DFT results

Crystal	Space group	Method	Result	measured
Na₄PbSi₂Se₆	C2, #5	r2SCAN+rVV10	splitting of the top two valence bands 0.65 eV	-
CsTlFe₂Cl₆	C2/c, #15	r2SCAN+U+rVV10	antiferromagnetic transition temperature 7.0 K; molecular-field ordering temperature 29 K; θCW -31 K	-
RbHgSnTe₃	Cmcm, #63	r2SCAN+rVV10	density of states at the Fermi level with spin-orbit coupling 0.42 per eV per atom	-
Au2GeV2Se4	P21/c	r2SCAN+rVV10	mean Au Bader volume 22.1 Å³; mean Ge Bader volume 14.9 Å³; mean V Bader volume 10.0 Å³; mean Se Bader volume 24.0 Å³	-
ordered AgI₀.₂₅Br₀.₅Cl₀.₂₅	I-42m, #121	r2SCAN+rVV10	splitting of the top two valence bands 0.00 eV	-
Pd₃Au₂In₈	Cmmm, #65	r2SCAN meta-GGA	⟨q_Bader⟩(Pd) -0.73 e; ⟨q_Bader⟩(Au) -1.07 e; ⟨q_Bader⟩(In) 0.54 e	-
Na₂Rh₂TiO₆	C2/m, #12	r2SCAN meta-GGA	conduction-band density-of-states effective mass 6.0 mₑ; effective density of states for electrons at T = 300 K 3.7e+20 cm^-3; ΔE to next CB 0.14 eV; hole effective mass 4.5 mₑ; hole density-of-states effective mass 4.8 mₑ; Nv at 300 K 2.6e+20 cm^-3	-
YVO3	Imma	r2SCAN+U	magnetization M 0.00 μB/atom	-
EuGdAgTe₃	P2₁/m, #11	r2SCAN+rVV10	free-carrier plasma frequency 0.41 eV; square root of the mean-square Fermi velocity 1.34 ×10⁵ m/s; ρ0λ product 707 ×10⁻¹⁶ Ω m²; ħω_p,min 0.15 eV; maximum plasma frequency 0.49 eV; ρ × λ (best axis) 492 ×10⁻¹⁶ Ω m²	-
Na4PuHf3S8	R-3m	r2SCAN meta-GGA	magnitude of the spin contribution to the plutonium magnetic moment in the presence of SOC 4.60 μ_B	-
Tl₂SrV₂O₇	R32, #155	r2SCAN + spin-orbit coupling	SOC-induced valence-band spin splitting 0.00 meV; spin-orbit-induced spin splitting in the conduction band 15 meV; conduction-band spin-splitting constant α 0.10 eV Å	-
Sr5Al9	R-3m	r2SCAN meta-GGA	real permittivity ε′ at 633 nm 1.4; ε2 at 633 nm 21	-
C₃₂H₃₄N₂O₂S₂	P-1, #2	r2SCAN+rVV10	mean atomic volume 8.8 Å³ per atom	volume = 9.44 Å³/atom (173 K, diffraction)
aluminum fluoride	Im-3, #204	r2SCAN meta-GGA	compression modulus 54 GPa	AlF3 (R-3c): bulk modulus = 53.06 GPa (powder, 295 K, diamond-anvil X-ray diffraction)
Li₂AgPbF₈	Cmmm, #65	r2SCAN meta-GGA	closest Li–F contact distance 1.95 angstrom; closest Pb–F contact distance 2.03 angstrom; closest Ag–F contact distance 2.04 angstrom	-
Pt2TiGa	I4/mmm	r2SCAN meta-GGA	magnitude of the spin contribution to the titanium magnetic moment in the presence of SOC 0.45 μ_B; total spin magnetic moment with spin-orbit coupling 0.83 μB per formula unit	-
La5Ag4In	P4/mmm	r2SCAN meta-GGA	La 5d orbital occupancy per atom 2.2; DOS-weighted average of E − EF over occupied La 5d states -1.73 eV; La 4f orbital occupancy per atom 0.1; DOS-weighted average of E − EF over occupied La 4f states -1.38 eV; Ag 4d orbital occupancy per atom 9.7; DOS-weighted average of E − EF over occupied Ag 4d states -5.06 eV	-
Pd₆AuIn	C2/m, #12	r2SCAN meta-GGA	C44 68.7 GPa; C55 42.8 GPa; C66 68.8 GPa; C15 -22.7 GPa; C25 2.4 GPa; C35 22.4 GPa	-
Ca₂Pt₆AlB	R-3m, #166	r2SCAN meta-GGA	CIELAB lightness 78; a* -1; b* 0.00; CIELAB chroma C* 1	-
IrIn₄S	Imma, #74	r2SCAN meta-GGA	electronic DOS at the Fermi energy 0.29 per eV per atom	-
Na₃Cr₃NbS₈	R-3m, #166	HSE06 hybrid DFT	calculated E_gap 0.81 eV	-
Ba3Au4As4	C2/m	r2SCAN+rVV10	mean atomic volume 25.3 Å³ per atom	-
BiInWO₆	P-31c, #163	r2SCAN meta-GGA	shear modulus 58.6 GPa; Young modulus 154 GPa; transverse contraction ratio 0.31; crystal density 8.16 g/cm3; bulk modulus B 128 GPa; universal elastic anisotropy (AU) 0.68	-
Ta₂Se₉	P-1, #2	r2SCAN+rVV10	electron effective mass in a direction tilted 12 degrees from the a axis 0.63 mₑ; me* at 12° from the (010) plane normal 2.3 mₑ; me* (5° from [001]) 5.5 mₑ	-